First-principles data

compound, space group, expt., functional, result
vanadyl trifluoride, "P21/c, #14", "VOF3 (phase not stated): density 2.459 g/cm³ (293 K, pycnometry)", r2SCAN+rVV10, D_calc 3.25 g cm⁻³; signed distance to the hull of all other phases (positive above) -48 meV/atom; E_coh 4.98 eV per atom
ZnMnFe4O8, F-43m, -, DFT (r2SCAN), r²SCAN bandgap before the G₀W₀ correction 0.46 eV
IrKLa2O6, "P21/c, #14", -, DFT-r2SCAN, cell volume per atom 15.0 Å³ per atom
CsCuF5, "Cc, #9", -, DFT-r2SCAN, maximum local moment m_max 0.49 μB; J_s 0.10 T; magnetic energy difference ΔE = E_other − E_FM (lowest-energy other order) 0.0 meV per magnetic atom
ILa2NiOs, "P-6m2, #187", -, DFT-r2SCAN, net magnetization 0.08 μB per atom
beta-Li3PO4, Pmn21, volume 9.72 Å³/atom (diffraction), DFT-HSE06, cell volume per atom 9.6 Å³ per atom
Fe2OF4, I-42m, -, r2SCAN+U, max. AM spin splitting 0.21 eV; mean altermagnetic spin-splitting energy ⟨ΔE⟩ 0.051 eV; energy gain of the most stable altermagnetic configuration over the lowest non-altermagnetic one 39.3 meV per magnetic atom
F7KV2, "Imma, #74", -, r2SCAN+U+rVV10, formation energy from the elements -3.19 eV per atom